Computed values

[HSE06 hybrid DFT] Na3CrO4 in I-42m, (100) surface, 7.5 Å film: conduction band minimum below the vacuum level = 4.06 eV
[DFT (PBEsol)] rhombohedral La-Pd-Ga-Al compound LaPdGaAl in R3m, no. 160, germanium at the gallium position, 1 in every 8 substituted: electronic DOS in a window of about ±0.4 eV centered on the Fermi energy = 0.638 states/eV per atom
[BLYP] cubic Mg-Sc-Zn compound MgSc2Zn(110) slab in Fm-3m, no. 225, film 9.7 angstroms in thickness: electronic DOS in a window of about ±0.2 eV centered on the Fermi energy = 1.125 states/eV per atom
[BLYP] SrTaNO2 in Pm, neutral Ta vacancy (next to 3 N and 3 O), 30-atom cell: total magnetization of the cell = 1 μB, largest atomic spin magnetic moment = 0.347 μB
[MACE-MPA-0 (machine-learned potential)] hexagonal InSc4GeC2 in P-6m2, no. 187: elastic modulus C44 = 40.42 GPa, Poisson's ratio (Hill) = 0.249, longitudinal wave speed c_L in a polycrystal = 5.727 km/s, transverse acoustic velocity v_T in polycrystalline form = 3.312 km/s, θ_D^el = 419.9 K
[HSE06 hybrid DFT] Ti9Zn3C2N in P-3m1: calculated energy band gap = 0.00 eV
[BEEF-vdW] monoclinic Cd4S3Se(010) slab in C2/m, no. 12, film 5.8 angstroms in thickness: calculated energy band gap = 0.00 eV
[HSE06 hybrid DFT] orthorhombic Y-Cu compound Y3Cu2(100) slab in Cmmm, no. 65, film 4.4 angstroms in thickness: calculated energy band gap = 0.00 eV
[rSCAN] trigonal FrLi3S2 (francium lithium sulfide) in P-3m1, no. 164: E_f = -1.14 eV per atom
[r2SCAN+rVV10] tetragonal Sc-Zr-Pd compound ScZrPd6 in P4/mmm, no. 123 (remark: doubtful): electronic DOS in a window of about ±0.4 eV centered on the Fermi energy = 0.300 states/eV per atom
[r2SCAN+rVV10] La2Ti2O7 in C2/m, (110) surface, 11.6 Å film: calculated energy band gap = 4.44 eV [measured: bulk La2Ti2O7 (P21): optical gap = 4.0 eV]
[HSE06 hybrid DFT] scheelite-type MoCaO4 in I4_1/a, no. 88, titanium at the molybdenum position, 1 in every 8 substituted: total magnetization of the cell = 2 μB
[HSE06 hybrid DFT] double perovskite InSr2SbO6, neutral indium-on-antimony antisite defect, 40-atom supercell, referenced to the pure elements (remark: doubtful: it includes the strain energy of another functional's geometry): defect formation energy = 5.53 eV
[HSE06 hybrid DFT] Ti2NbSn in Ama2, (110) surface, 6.4 Å film (remark: doubtful: it includes the strain energy of another functional's geometry): surface energy σ = 1.84 J/m2
[HSE06 hybrid DFT] orthorhombic MgSiN2, arsenic at the silicon position, 1 in every 8 substituted: calculated largest spacing between adjacent energy levels near the Fermi level = 2.661 eV, calculated ε(lowest unoccupied) − ε(highest occupied) = 1.489 eV, total magnetization of the cell = 1 μB, largest atomic spin magnetic moment = 0.286 μB [measured: undoped MgSiN2 (wurtzite-type superstructure, orthorhombic, Pna21): band gap = 5.6 eV (powder, X-ray absorption and emission spectroscopy)]
[DFT-LDA] trigonal Pt2Hf2S3Se5 in P3m1, no. 156, neutral oxygen interstitial, 48-atom supercell, referenced to the pure elements (remark: doubtful: it includes the strain energy of another functional's geometry): defect formation energy = -2.21 eV